DFT results

Crystal; Symmetry; Case; experiment; Method; Remark; Result
TlScS2; P63/mmc; Hg substituting for Sc, under +1% of biaxial strain in the (0001) plane, 1 in 8; -; LDA; doubtful: it includes the strain energy of another functional's geometry; substitution energy 5.81 eV
CdCr2S4; I41/amd; Bi substituting for Cd, 1 in 4; -; BLYP; doubtful: it includes the strain energy of another functional's geometry; substitution energy 2.41 eV
NiAs-type NiBi; P63/mmc; -; -; PBEsol; -; density of states within about 0.4 eV of the Fermi energy 0.629 states/eV per atom
TiSiC2; P3m1; neutral C-on-Si antisite (site 2 of 2), 32-atom cell, from the pure elements; -; PBE; -; formation energy 4.63 eV
α-SnSe; Pnma, #62; nanosheet, 3 layers thick; SnSe (orthorhombic (GeS-type, Pnma)): electron affinity = 4.03 eV ((100) face, photoemission plus optical absorption); LDA; -; electron affinity (EA) 3.92 eV
HfTaN2; Amm2, #38; neutral v_{Hf} defect (site 1 of 2), supercell size: 36 atoms; -; PBEsol; -; "average outward displacement of the defect's nearest neighbors 0.066 Å; maximum host-atom displacement Δr_max 0.083 Å"
Sc2InN3(10-10) surface; P-3m1, #164; 8.4 Å thick film; -; HSE06; -; electron affinity (EA) 3.22 eV
La2Ni2In; P4/mbm, #127; -; -; r²SCAN; -; density of states within about 0.2 eV of the Fermi energy 0.664 states/eV per atom